DFT results

Compound & Symmetry & Case & Method & Result & experiment \\
\hline
Sr$_2$CuO$_4$ & I4/mmm & - & r²SCAN & formation energy -2.02 eV per atom & - \\
Co2O3 & C2/m & - & r²SCAN & net magnetic moment 0.00 μB per atom & - \\
chalcopyrite GaAs$_{0.5}$P$_{0.5}$ & - & - & HSE06 & net magnetic moment 0.00 μB per atom & - \\
MnRuAl$_2$ & Fm$\bar{3}$m & - & r²SCAN & shear modulus 53 GPa; Young's modulus 142 GPa & - \\
FeCo$_5$Pt$_2$ & P4/mmm & - & r²SCAN & formation energy -0.12 eV per atom & - \\
Ti$_2$OCl & P$\bar{3}$m1 & - & r2SCAN+rVV10 & formation energy -2.01 eV per atom & - \\
TlAlSe$_2$ & I$\bar{4}$m2 & - & HSEsol & formation energy -0.79 eV per atom & - \\
InIr$_3$S$_6$ & R3 & - & r²SCAN & shear modulus 69 GPa; Young's modulus 178 GPa & - \\
Mn$_3$Co & Immm & - & r²SCAN & shear modulus 68.2 GPa; Young's modulus 170 GPa & - \\
LaNiO3 & R-3c & double counting: following, kelvin: 600 & PBEsol+DMFT at 600 K, paramagnetic & paramagnet's gap by DMFT 0.8 eV; paramagnet's largest lasting local moment along one axis by DMFT 1.5 μB; largest instantaneous local moment along one axis by DMFT 1.71 μB & LaNiO3 (R-3c): band gap = 0 eV (a metal, no gap) \\
Zr6NiSn2 & P-62m & no spin & r²SCAN & bulk modulus 116 GPa & - \\
CaSnS2 & Pmmn & - & vdW-DF-cx & calculated least direct gap 1.32 eV & - \\
Eu2PtN2 & I4/mmm & - & r²SCAN & calculated band gap 0.00 eV & - \\
Sr2SnI6 & P-3m1 & - & r2SCAN+rVV10 & density 4.44 g/cm³; energy above competing phases 16 meV/atom; cohesive energy 3.24 eV/atom & - \\
NaYBe$_2$F$_8$ & I$\bar{4}$m2 & - & HSE06 & calculated least direct gap 10.39 eV; density 3.33 g/cm³; energy above competing phases -18 meV/atom & - \\
YSF & R$\bar{3}$m & - & GGA-PBE & volume 19.8 Å³ per atom & YSF (P63/mmc): volume = 19.75 Å³/atom (diffraction) \\
K$_3$NdIr$_2$O$_9$ & P$\bar{3}$m1 & - & r²SCAN & volume 13.8 Å³ per atom & - \\
SrAcS$_2$F & P4/nmm & - & HSE06 & calculated least direct gap 2.94 eV & - \\
Ti$_3$Mn$_2$Sb$_3$O & P6$_3$/mcm & - & r²SCAN & net magnetic moment 0.00 μB per atom & - \\
FeHPO3 & P-1 & - & r2SCAN+U & formation energy -1.76 eV per atom & - \\
W2TeSeS2 & Pm & - & r2SCAN+D4 & density 8.58 g/cm³; energy above competing phases 46 meV/atom & - \\
CaSbF7 & P42/m & - & r²SCAN & formation energy -3.02 eV per atom & - \\
Fe$_2$CoGe & P4/nmm & - & r²SCAN & formation energy -0.11 eV per atom & - \\
ordered Ba$_{0.5}$Ca$_{0.5}$AuGe & P$\bar{3}$m1 & no spin & r²SCAN & formation energy -0.72 eV per atom & - \\
Gd$_2$Y$_3$P$_4$ & C2/m & - & r²SCAN & volume 25.2 Å³ per atom & - \\
Na$_7$CuF$_9$ & R3m & - & r²SCAN & formation energy -2.74 eV per atom & - \\
Rb$_2$Pt & P6$_3$/mmc & - & r²SCAN & net magnetic moment 0.00 μB per atom & - \\
Pb3Pa2O8 & I4/mmm & - & HSE06 & calculated band gap 2.85 eV & - \\
CsKCl2 & R-3m & - & GGA-PBE & net magnetic moment 0.00 μB per atom & - \\
KAlSiS$_4$ & P4/nbm & - & r²SCAN & calculated least direct gap 3.88 eV & - \\
Li$_3$PS$_4$ & Pmn2$_1$ & - & r2SCAN+rVV10 & density 1.93 g/cm³; energy above competing phases -16 meV/atom; cohesive energy 3.67 eV/atom & - \\
Tb$_2$ReOs$_3$ & P6$_3$/mmc & - & GGA-PBE & formation energy -0.26 eV per atom & - \\